| crystal | symmetry | case | functional | remark | result | observed |
|---|---|---|---|---|---|---|
| YScAu2Cd2 | P4/mmm, No. 123 | +1.5% biaxial strain in the (110) plane | SCAN | - | theoretical E_gap 0.00 eV | - |
| B5N3As2 | Cm, No. 8 | - | r²SCAN | - | average volume per atom 8.7 Å3/atom | - |
| BaZnAlGa2 | Imm2 | - | HSE | - | density of states within about 0.2 eV of the Fermi energy 0.285 states/eV per atom; Voigt–Reuss–Hill shear modulus 36.72 GPa; Hill-averaged Young's modulus 88.80 GPa; Voigt-Reuss-Hill Poisson ratio ν_VRH 0.209; polycrystalline longitudinal sound velocity 4.272 km/s; vt (polycrystal) 2.590 km/s | - |
| ZnV2Se4 | C2/m, No. 12 | +1.5% biaxial strain in the (001) plane, other dimensions held | BEEF-vdW | - | density of states within about 0.2 eV of the Fermi energy 0.517 states/eV per atom | - |
| CuAu-type InGaP2 | - | on the lattice of InAlP2 | GGA-PBEsol | - | hole effective mass (harmonic mean over directions) 0.160 m₀ | - |
| Cd5Cu | P4/mmm, No. 123 | - | GGA-PBEsol | - | average volume per atom 19.1 Å3/atom | - |
| TaRuCoGa | F-43m, No. 216 | +1% biaxial strain in the (111) plane | HSE | - | theoretical E_gap 0.00 eV | - |
| LaPtGe2Si | I4mm, No. 107 | - | HISS | - | lowest optical phonon frequency at Γ (imaginary shown as negative) 94.23 cm-1 | - |
| Au4SeS | R-3m, No. 166 | - | GGA-PBEsol | - | density of states within about 0.4 eV of the Fermi energy 0.509 states/eV per atom | - |
| Fe2CoGe | P4/mmm, No. 123 | - | rVV10 | - | average volume per atom 12.0 Å3/atom | - |
| Hf2PdN | Cmcm, No. 63 | +1% uniaxial strain along [100] | HSE12s | - | density of states within about 0.2 eV of the Fermi energy 0.525 states/eV per atom | - |
| ScNi2 | Fd-3m, No. 227 | - | r²SCAN | - | theoretical E_gap 0.00 eV | - |
| A15 Cr3Os | - | - | LDA | doubtful: the average over energy may be far from the value at the Fermi level itself, and can even change the other way | density of states within about 0.2 eV of the Fermi energy 1.352 states/eV per atom | - |
| Sr2Ag2CoO2Se2 | I4/mmm | - | HSE | - | maximum site-projected spin moment 2.644 μB | ordered moment = 3.7 μB (for Co, 5 K, powder neutron diffraction) |
| Zr5Se6Te4 | P-3m1, No. 164 | +1% biaxial strain in the (0001) plane | r2SCAN+rVV10 | - | theoretical E_gap 0.00 eV | - |
| La4Y3AlO12 | P-1, No. 2 | -1.2% biaxial strain in the (100) plane | evGW@r2SCAN | - | theoretical min. direct gap 8.267 eV | - |
| LiZnBN2 | I-4m2 | - | PET-OMAD-S (machine-learned potential) | - | C44 11.77 GPa; Voigt-Reuss-Hill Poisson ratio ν_VRH 0.374; polycrystalline longitudinal sound velocity 6.491 km/s; vt (polycrystal) 2.916 km/s; Debye temperature from elastic constants 428.2 K | - |
| K2ZrCu2S4 | C2/m, No. 12 | - | GGA-PBEsol | - | heat of formation -1.15 eV atom⁻¹ | - |
| TiCu2Al | P4/mmm, No. 123 | - | PET-OMat-S (machine-learned potential) | - | lowest optical phonon frequency at Γ (imaginary shown as negative) 143.2 cm-1 | - |
| Fe5Ir | Amm2, No. 38 | +0.75% shear strain between [100] and [001] | HSE | - | theoretical E_gap 0.00 eV | - |
| A15 V3Ge | Pm-3n, No. 223 | +1.5% uniaxial strain along [110] | r²SCAN | - | average volume per atom 13.3 Å3/atom | unstrained V3Ge (Pm-3n): volume = 13.65 Å³/atom (diffraction) |
| Sr2Sc2O5 | P4/mmm, No. 123 | -2% uniaxial strain along [100] | GGA-PBEsol | - | theoretical min. direct gap 2.085 eV | - |
| HfNi2Si2 | I4/mmm, No. 139 | -1% uniaxial strain along [110] | SG4 | - | average volume per atom 13.2 Å3/atom | - |
| Ca2CdPBi | Cmc21, No. 36 | -2.25% uniaxial strain along [100] | r2SCANh | - | theoretical E_gap 0.84 eV | - |
| BiVCl6 | R-3, No. 148 | +2% uniaxial strain along [0001], other dimensions held | BEEF-vdW | - | maximum site-projected spin moment 1.865 μB; E_strained − E_unstrained 1.322 meV atom⁻¹; tension-positive uniaxial stress 0.991 GPa | - |
| Al2Si2O7 | Fd-3m | - | GGA-PBEsol | - | lowest optical phonon frequency at Γ (imaginary shown as negative) -186.1 cm-1; ε∞ (isotropic average) 3.591; static refractive index n(0) averaged over directions 1.895; birefringence (ne − no) 0.000 | Al2Si2O7 (high-pressure phase): refractive index = 1.757 (at 589 nm, mean index, synthesised above about 100 kbar, possible OH content) |
| Sc4RuNi2Zn | R-3m, No. 166 | - | TM | doubtful: it includes the strain energy of another functional's geometry | heat of formation -0.43 eV atom⁻¹ | - |
| Ta7Ge | I4/mmm, No. 139 | - | PET-OMat-S (machine-learned potential) | - | heat of formation -0.01 eV atom⁻¹ | - |
| ScSbS | P4/nmm, No. 129 | - | PET-OMat-S (machine-learned potential) | - | Voigt–Reuss–Hill shear modulus 22.54 GPa; Hill-averaged Young's modulus 61.26 GPa; C11 123.3 GPa; C12 85.16 GPa; C13 25.18 GPa; C33 137.9 GPa | - |
| Pb2NiF6 | P-3m1, No. 164 | - | r²SCAN | - | magnetization M 0.22 μ_B/atom | - |
| MgCd3Se4 | C2/m, No. 12 | - | HSE | - | theoretical min. direct gap 0.897 eV | - |
| Al6NP4As | P3m1, No. 156 | at 4 GPa | M06-SX | - | theoretical E_gap 1.22 eV | - |